Simulation summary

Pt3Si7 (Im-3m, no. 229) | SevenNet-0 (machine-learned potential) (remark: without LO-TO splitting) | maximum zone-center phonon frequency (no LO-TO splitting) 408 cm⁻¹
AuSn2Bi2 (C222, no. 21) | SevenNet-l3i5 (machine-learned potential) (remark: without LO-TO splitting) | maximum zone-center phonon frequency (no LO-TO splitting) 97 cm⁻¹
Cd2SeTe (P-4m2, no. 115) | Stillinger-Weber (force field) (remark: without LO-TO splitting) | maximum zone-center phonon frequency (no LO-TO splitting) 242 cm⁻¹
Ta3Fe3S8 (R-3m) | MACE-MPA-0 (machine-learned potential) (remark: without LO-TO splitting) | maximum zone-center phonon frequency (no LO-TO splitting) 345 cm⁻¹
SiGe3 (P-6m2, no. 187) | GGA-PBEsol (remark: without LO-TO splitting) | maximum zone-center phonon frequency (no LO-TO splitting) 453 cm⁻¹
CsCl-type ruthenium monosilicide (Pm-3m, no. 221), +2% biaxial strain in the (001) plane, other dimensions held | GGA-PBEsol (remark: without LO-TO splitting) | maximum zone-center phonon frequency (no LO-TO splitting) 208 cm⁻¹
ZrSnS4 (P2/m, no. 10), at 0.5 GPa | LDA (remark: without LO-TO splitting) | maximum zone-center phonon frequency (no LO-TO splitting) 337 cm⁻¹
tantalum phosphide (P63/mmc, no. 194), at 5 GPa | MACE-MPA-0 (machine-learned potential) (remark: without LO-TO splitting) | maximum zone-center phonon frequency (no LO-TO splitting) 401 cm⁻¹ [experimental value: TaP (I41md) at ambient pressure: highest zone-centre phonon = 411 cm⁻¹ (single crystal, Raman at room temperature)]
LaFeSi (P4/nmm, no. 129), -4.5% uniaxial strain along [001] | vdW-DF-cx (remark: without LO-TO splitting) | maximum zone-center phonon frequency (no LO-TO splitting) 380 cm⁻¹
MgZn3S4 (Pmm2, no. 25) | GGA-PBE (remark: without LO-TO splitting) | maximum zone-center phonon frequency (no LO-TO splitting) 359 cm⁻¹
B1 cesium chloride | GGA-PBEsol (remark: doubtful; without LO-TO splitting) | maximum zone-center phonon frequency (no LO-TO splitting) 88 cm⁻¹ [experimental value: CsCl (Pm-3m): highest zone-centre phonon = 101 cm⁻¹ (film, far-infrared transmission)]
WSe2 (P63/mmc), on the lattice of WS2 | optB88-vdW (remark: without LO-TO splitting) | maximum zone-center phonon frequency (no LO-TO splitting) 316 cm⁻¹ [experimental value: unstrained WSe2 (P63/mmc): highest zone-centre phonon = 310 cm⁻¹ (resonant Raman scattering)]
GeSi3 (R3m, no. 160), +2% biaxial strain in the (0001) plane | GFN1-xTB (tight binding) (remark: without LO-TO splitting) | maximum zone-center phonon frequency (no LO-TO splitting) 409 cm⁻¹ [experimental value: Si0.75Ge0.25 (diamond-type random alloy, Fd-3m): highest zone-centre phonon = 502 cm⁻¹ (film, 300 K, Raman scattering)]
SrHg (Pm-3m) | MACE-MPA-0 (machine-learned potential) (remark: without LO-TO splitting) | maximum zone-center phonon frequency (no LO-TO splitting) 76 cm⁻¹
Si2GeSn (P3m1, no. 156), at 4 GPa | LDA+SOC (remark: without LO-TO splitting) | maximum zone-center phonon frequency (no LO-TO splitting) 476 cm⁻¹
GaP (F-43m), on the lattice of InP | PBEsol+D3(BJ) (remark: without LO-TO splitting) | maximum zone-center phonon frequency (no LO-TO splitting) 288 cm⁻¹ [experimental value: unstrained GaP (zinc blende, F-43m): highest zone-centre phonon = 367.3 cm⁻¹ (300 K, Raman scattering)]
rutile germanium dioxide, +1.6% uniaxial strain along [100] | GGA-PBE (remark: without LO-TO splitting) | maximum zone-center phonon frequency (no LO-TO splitting) 779 cm⁻¹ [experimental value: unstrained GeO2 (rutile-type, P42/mnm): highest zone-centre phonon = 873 cm⁻¹ (300 K, micro-Raman spectroscopy)]
α-sodium alanate, -1.5% biaxial strain in the (001) plane | GGA-PBE (remark: without LO-TO splitting) | maximum zone-center phonon frequency (no LO-TO splitting) 1765 cm⁻¹ [experimental value: unstrained NaAlH4 (I41/a): highest zone-centre phonon = 1762 cm⁻¹ (Raman)]
BaSc2Si2O8 (P-3c1) | MACE-MPA-0 (machine-learned potential) (remark: without LO-TO splitting) | maximum zone-center phonon frequency (no LO-TO splitting) 1063 cm⁻¹
NbBGe2 (R3m, no. 160) | PET-MAD-S 1.6 (machine-learned potential) (remark: without LO-TO splitting) | maximum zone-center phonon frequency (no LO-TO splitting) 509 cm⁻¹
HgTe (F-43m) | GGA-PBE (remark: without LO-TO splitting) | maximum zone-center phonon frequency (no LO-TO splitting) 98 cm⁻¹ [experimental value: HgTe (zinc blende, F-43m): highest zone-centre phonon = 116 cm⁻¹ (film, 1.5 K, resonant Raman scattering)]
GeZnTe2 (I4/mcm, no. 140) | PET-OMAD-S (machine-learned potential) (remark: without LO-TO splitting) | maximum zone-center phonon frequency (no LO-TO splitting) 191 cm⁻¹
Cd3ZnSe2Te2 (P3m1, no. 156) | Stillinger-Weber (force field) (remark: without LO-TO splitting) | maximum zone-center phonon frequency (no LO-TO splitting) 296 cm⁻¹
CoAl2 (I4/mmm, no. 139) | EAM (force field) (remark: without LO-TO splitting) | maximum zone-center phonon frequency (no LO-TO splitting) 286 cm⁻¹